{"compound": "LiCo3Ni4Si14", "space_group": "R3, no. 146", "method": "r²SCAN", "mean atomic volume [A^3/atom]": 12}
{"compound": "LiAlSiS4", "space_group": "Pc", "method": "r2SCAN+rVV10", "mean atomic volume [A^3/atom]": 21}
{"compound": "Zn3AlPS3", "space_group": "Amm2, no. 38", "method": "r²SCAN", "mean atomic volume [A^3/atom]": 20}
{"compound": "TaMo3", "space_group": "P4/mmm, no. 123", "method": "r²SCAN", "mean atomic volume [A^3/atom]": 16}
{"compound": "actinium nitride", "space_group": "Fm-3m, no. 225", "method": "r²SCAN", "mean atomic volume [A^3/atom]": 21}
{"compound": "dysprosium oxide", "space_group": "P-3m1, no. 164", "method": "r²SCAN", "mean atomic volume [A^3/atom]": 13, "lab value": "Dy2O3 (Ia-3): volume = 15.01 Å³/atom (diffraction)"}
{"compound": "MgAl3SiAs5", "space_group": "C2221, no. 20", "method": "r²SCAN", "mean atomic volume [A^3/atom]": 23}
{"compound": "CdSc2S4 thiospinel", "method": "r2SCAN+rVV10", "mean atomic volume [A^3/atom]": 22}
{"compound": "Ta3Mo3N4", "space_group": "Cm, no. 8", "method": "r²SCAN", "mean atomic volume [A^3/atom]": 12}
{"compound": "ZnSc8Ti9N18", "space_group": "R3m, no. 160", "method": "r²SCAN", "mean atomic volume [A^3/atom]": 10}
{"compound": "Pd2CuZn2Ga", "space_group": "Pmc21, no. 26", "method": "r²SCAN", "mean atomic volume [A^3/atom]": 14}
{"compound": "V2SiO5", "space_group": "P-1, no. 2", "method": "r²SCAN", "mean atomic volume [A^3/atom]": 10}
{"compound": "TiRu2Te", "space_group": "Fm-3m, no. 225", "method": "r²SCAN", "mean atomic volume [A^3/atom]": 16}
{"compound": "Na2Hg7", "space_group": "R-3m, no. 166", "system": "nonmagnetic calculation", "method": "r²SCAN", "mean atomic volume [A^3/atom]": 25}
{"compound": "CaNi2F6", "space_group": "P-31m, no. 162", "method": "r2SCAN+U", "mean atomic volume [A^3/atom]": 13}
{"compound": "FeNiB2", "space_group": "P21/m, no. 11", "method": "r²SCAN", "mean atomic volume [A^3/atom]": 8}
{"compound": "DyCuO3", "space_group": "Pnma, no. 62", "method": "r2SCAN+U", "mean atomic volume [A^3/atom]": 11}
{"compound": "Co8Pt", "space_group": "I4/mmm, no. 139", "method": "r²SCAN", "mean atomic volume [A^3/atom]": 11}
{"compound": "Fe5Co2", "space_group": "R-3m, no. 166", "method": "r²SCAN", "mean atomic volume [A^3/atom]": 12}
{"compound": "V3NiB5", "space_group": "Cmcm, no. 63", "method": "r²SCAN", "mean atomic volume [A^3/atom]": 8}
{"compound": "Zr4CN3", "space_group": "Pm-3m, no. 221", "method": "r²SCAN", "mean atomic volume [A^3/atom]": 12}
{"compound": "magnesium silicon nitride", "space_group": "P41212, no. 92", "method": "r²SCAN", "mean atomic volume [A^3/atom]": 11}
{"compound": "MgCoGe", "space_group": "P4/nmm, no. 129", "method": "r²SCAN", "mean atomic volume [A^3/atom]": 15}
{"compound": "MgSn(PO4)2", "space_group": "C2/m, no. 12", "method": "r²SCAN", "mean atomic volume [A^3/atom]": 11}